Compound, Symmetry, Method, Remark, Calculated band-gap energy [eV], measured
BiBr6KRb2, I4/m, DD-RSH-CAM with spin-orbit coupling, -, 4.87, -
BrF2KNa2, P4/mmm, r2SCAN, -, 5.23, -
KRe2N5, R-3m, r2SCAN+rVV10, -, 0.00, -
In2SSe2, R-3m, HSE06, -, 0.93, -
Sc3Sn3Ti2, P6_3/mcm, PBE, -, 0.00, -
TiSi2O6, Fdd2, DD-r2SCANH, -, 9.07, -
HfIr8Sc, Amm2, r2SCAN, -, 0.00, -
C2CuN2Na, P6_3/mmc, r2SCAN, -, 2.37, -
Cu2MgSm2, P4/mbm, r2SCAN, 4f levels left out, 0.00, -
IrSbP, P213, HSE06, -, 0.00, -
MgP2N4, Pc, r2SCAN, -, 5.39, -
Nb3SiTe6, Pc, r2SCAN+rVV10, -, 0.00, -
Na2S3Zr, Imm2, rev-vdW-DF2, -, 1.52, -
BaTiSe3, Cmc21, HSE06, -, 0.05, BaTiSe3 (P31c): band gap = 0.2 eV (lowest absorption edge in polarised infrared transmission)
CdF4Pb, P4/mmm, HSE06, -, 4.57, -
ThZrCl8, I-4m2, HSE06, -, 4.08, -